According to optB88-vdW//rev-vdW-DF2, the (101) surface of TiSi [Pnma] (outer planes as cut: Si/Si/TiSi/Ti at depths of 0.0/0.8/1.2/2.2 Å, axes: 6.5 × 3.6 × 5.0 Å) (remark: not checked against measurements) has a work function of 5.14 eV. At the r²SCAN+rVV10//rev-vdW-DF2 level, the (100) surface of Al3Sc [Pm-3m] (outer planes as cut: Al2/AlSc/Al2/AlSc at depths of 0.0/2.0/4.1/6.1 Å) (remark: not checked against measurements) shows a work function of 4.42 eV. At the DFT (PBEsol) level, a (1 1 0) slab of CoSi2 (fluorite structure, unreconstructed, stoichiometric, vicinal to (111), terraces terminated by a complete Si-Co-Si trilayer, most stable edge termination in PBEsol at mid-range chemical potentials, lowest-coordinated atom 6-fold Co) (remark: not checked against measurements) shows a work function of 4.97 eV. According to RPBE, Ag-alloyed Ta(110), with a top-layer Ag fraction of 0.25 (remark: the added element's arrangement is assumed) has a work function of 4.26 eV. At the RPBE//rev-vdW-DF2 level, a (0 0 1) slab of IrSi [#62] (outer planes as cut: Si/Si/Ir/Ir at depths of 0.0/0.8/1.7/2.3 Å, axes: 5.6 × 3.3 × 6.3 Å) (remark: not checked against measurements) shows a work function of 4.79 eV. In experiments on IrSi (Pnma), the work function is 5.08 eV (photoemission in UHV). According to r²SCAN on r²SCAN+rVV10 geometries, pristine Ru(10-10) has a work function of 4.72 eV. At the r²SCAN+rVV10 level, Ag_ML/Pt(111) (pseudomorphic) (remark: the slab's magnetism may be an artefact; the added element's arrangement is assumed) shows a work function of 4.78 eV. According to optB88-vdW//rev-vdW-DF2, a (1 0 0) slab of Ni2Si [#62] (outer planes as cut: Ni/Si/Si/Ni at depths of 0.0/0.2/0.6/0.8 Å, axes: 5.0 × 3.7 × 7.0 Å) (remark: not checked against measurements) has a work function of 4.84 eV. Experiment gives Ni2Si (Pnma) a work function of 4.94 eV. At the RPBE level, Co-alloyed Cu(100), with a top-layer Co fraction of 0.25 (remark: the added element's arrangement is assumed) shows a work function of 4.33 eV. At the r²SCAN+rVV10//rev-vdW-DF2 level, a (2 0 1) slab of RhSi [#62] (outer planes as cut: RhSi/RhSi/Rh/Si at depths of 0.0/1.0/1.3/1.6 Å, axes: 5.6 × 3.1 × 6.4 Å) (remark: not checked against measurements) shows a work function of 4.77 eV. At the rev-vdW-DF2 level, a (0 0 1) slab of ZrAl3 [#139] (outer planes as cut: Al/Zr/Al2/Zr at depths of 0.0/0.1/2.2/4.2 Å, axes: 4.0 × 4.0 × 17.3 Å) (remark: not checked against measurements) shows a work function of 4.27 eV. Experimentally, ZrAl3 (phase not stated) has a work function of 3.31 eV (1400 K, approximate). According to r²SCAN+rVV10 on rescaled PBEsol geometries, a (5 5 7) slab of Ir [#225] (non-reconstructed, misoriented from the (111) plane) (remark: not checked against measurements) has a work function of 5.49 eV. When Ir (fcc (A1), Fm-3m) is measured, the work function is 5.4 eV. At the r²SCAN+rVV10//rev-vdW-DF2 level, a (1 1 0) slab of HfSi [#62] (outer planes as cut: Si/Hf/Hf/Si at depths of 0.0/0.4/0.9/1.4 Å, axes: 6.9 × 3.8 × 5.2 Å) (remark: not checked against measurements) shows a work function of 4.09 eV. According to rev-vdW-DF2, a (2 0 1) slab of PdAl [#198] (outer planes as cut: Al/Pd/Pd/Pd at depths of 0.0/0.2/0.4/0.8 Å) (remark: not checked against measurements) has a work function of 4.64 eV. At the rev-vdW-DF2 level, a (1 1 0) slab of Mo5Si3 [#140] (outer planes as cut: Si/Mo2/Si2/Mo2 at depths of 0.0/0.1/1.1/2.1 Å, axes: 9.7 × 9.7 × 4.9 Å) (remark: not checked against measurements) shows a work function of 4.73 eV. At the RPBE//rev-vdW-DF2 level, a (1 0 3) slab of Al3Ta [#139] (outer planes as cut: Al/Al/Al/Ta at depths of 0.0/0.6/1.1/1.7 Å, axes: 3.8 × 3.8 × 8.6 Å) (remark: not checked against measurements) shows a work function of 3.78 eV. Experiment gives Al3Ta (phase not stated) a work function of 3 eV (1500 K, approximate).